Simulation summary

At the r2SCAN+D3(BJ) level, monoclinic PtHf₂Se₃STe₂ (Cm, monoclinic) ((001) biaxial strain, ε = +3%) shows a mean atomic volume of 26.2 Å3/atom. According to HSE06 hybrid DFT, K2OsZnC6N6 (Fm-3m) has a mean atomic volume of 18.8 Å3/atom. At the GGA-PBEsol level, orthorhombic RhW (Pmma, orthorhombic) ((010) biaxial strain, ε = +1.2%) shows a mean atomic volume of 14.7 Å3/atom. At the r2SCAN+SOC level, Ti3Ag (Pm-3n) (-2% biaxial strain in the (001) plane) shows a mean atomic volume of 16.3 Å3/atom. Measurements on unstrained Ti3Ag (P4/mmm) find a volume of 17.31 Å³/atom (diffraction). According to DFT-LDA, orthorhombic SnZn₂AuSr (Imm2, orthorhombic) has a mean atomic volume of 21.1 Å3/atom. At the GGA-PBEsol level, orthorhombic ZnMg₃O₄ (Cmmm, orthorhombic) shows a mean atomic volume of 9.4 Å3/atom. According to r2SCAN meta-GGA, Cu2ZnSnSe4 (I-42m) (-2% biaxial strain in the (110) plane) has a mean atomic volume of 22.6 Å3/atom. As measured, unstrained Cu2ZnSnSe4 (I-42m) has a volume of 22.93 Å³/atom (diffraction). At the HSE06 hybrid DFT level, monoclinic Ga₄V₃Ta (Cm, monoclinic) shows a mean atomic volume of 14.5 Å3/atom. According to MS1, trigonal InB₅P₃Sb₃ (P3m1, trigonal) has a mean atomic volume of 17.1 Å3/atom. At the r2SCAN meta-GGA level, SnS2 (Pbcn) shows a mean atomic volume of 22.5 Å3/atom. According to GGA-PBEsol, rhombohedral CuSr (R-3m, rhombohedral) (-1% [0001] uniaxial strain) has a mean atomic volume of 29.6 Å3/atom. According to PET-OMat-S (machine-learned potential), orthorhombic MoTiSi₄ (F222, orthorhombic) has a mean atomic volume of 13.8 Å3/atom. According to SevenNet-l3i5 (machine-learned potential), InAlMo2O8 (P-3m1) has a mean atomic volume of 17.5 Å3/atom. According to PET-OMat-S (machine-learned potential), orthorhombic InTa₃ (Cmmm, orthorhombic) has a mean atomic volume of 19.2 Å3/atom. At the HSE06 hybrid DFT level, rhombohedral SnYN₂ (R-3m, rhombohedral) shows a mean atomic volume of 14.4 Å3/atom. At the r2SCAN+D3(BJ) level, tetragonal ZrSiO₄ (zirconium silicate) (I4₁/amd, tetragonal) ((110) biaxial strain, ε = +3%) shows a mean atomic volume of 11.1 Å3/atom. In experiments on unstrained ZrSiO4 (I41/amd), the volume is 10.99 Å³/atom (diffraction). At the r2SCAN+SOC level, tetragonal PbSn₄GeSi₂ (I-4, tetragonal) shows a mean atomic volume of 30.0 Å3/atom. According to HSE06 hybrid DFT, rhombohedral Sc₂LuN (R-3m, rhombohedral) has a mean atomic volume of 19.3 Å3/atom. According to PET-MAD-S 1.6 (machine-learned potential), orthorhombic PdLi₂F₃Cl (Amm2, orthorhombic) has a mean atomic volume of 13.9 Å3/atom. According to r2SCAN meta-GGA, orthorhombic Cd₃MgBa₂Ge₄ (C222, orthorhombic) has a mean atomic volume of 24.9 Å3/atom. According to AM05, rhombohedral Sn₂Ni₃Au₂ (R-3m, rhombohedral) has a mean atomic volume of 15.3 Å3/atom. At the rSCAN level, tetragonal InB₄P₄Sb (I-4, tetragonal) shows a mean atomic volume of 15.0 Å3/atom. According to HSE06 hybrid DFT, cubic NaRb₂AsCl₆ (Fm-3m, cubic) has a mean atomic volume of 28.6 Å3/atom. According to r2SCAN meta-GGA, Ga3PAsN (Imm2) has a mean atomic volume of 17.6 Å3/atom. According to GGA-PBEsol, tetragonal CaBaSi₄ (I-4m2, tetragonal) has a mean atomic volume of 22.3 Å3/atom. According to PET-MAD-S 1.6+D3(BJ) (machine-learned potential), Ca2PAt (R-3m) has a mean atomic volume of 30.4 Å3/atom. At the r2SCAN meta-GGA level, monoclinic Mg₂Ge₄Te₃Se₃ (Cm, monoclinic) shows a mean atomic volume of 25.2 Å3/atom. At the GGA-PBEsol level, rhombohedral CuSr₂O₂Br (R-3m, rhombohedral) shows a mean atomic volume of 21.7 Å3/atom. In the lab, CuSr2O2Br (R-3m) shows a volume of 22.21 Å³/atom (diffraction). According to PET-OMat-S (machine-learned potential), orthorhombic SnCuAg (Amm2, orthorhombic) has a mean atomic volume of 19.0 Å3/atom. According to rMS-RPBEl, monoclinic AlAuSe₂ (C2/m, monoclinic) has a mean atomic volume of 23.4 Å3/atom. According to PET-OMAD-S (machine-learned potential), orthorhombic AuPd₂Hf (Fmmm, orthorhombic) has a mean atomic volume of 16.2 Å3/atom. According to PET-OMAD-S (machine-learned potential), rhombohedral MgB (R-3m, rhombohedral) has a mean atomic volume of 12.4 Å3/atom.